| formula | symmetry | method | remark | result | experiment |
|---|---|---|---|---|---|
| MgLa3N | Pmmm | SevenNet-0 (machine-learned potential) | - | volume 28.1 Å³ per atom | - |
| Y2SeO6 | I-42m | AM05 | - | formation energy -2.14 eV per atom | - |
| ThBi | Imma | DFT-PBEsol | - | volume 29.4 Å³ per atom | - |
| Mo3TaS7Te | Pm | r2SCAN+D3(BJ) | - | volume 19.1 Å³ per atom | - |
| Nb8Co3Cu | C222 | DFT-PBEsol | - | volume 15.2 Å³ per atom | - |
| UPb | Pm-3m | DFT-PBEsol | - | formation energy 0.55 eV per atom | UPb (phase not stated): formation enthalpy = -37.6 kJ/mol (298 K) |
| NiO | Fm-3m | SevenNet-0 (machine-learned potential) | not the ground state; without LO-TO splitting | highest zone-center phonon 241 cm⁻¹ | highest zone-centre phonon = 399 cm⁻¹ (at room temperature, by infrared reflectivity, on a single crystal) |
| TaNb2Mo3 | P2/m | PET-MAD-S 1.6 (machine-learned potential) | - | formation energy -0.06 eV per atom | - |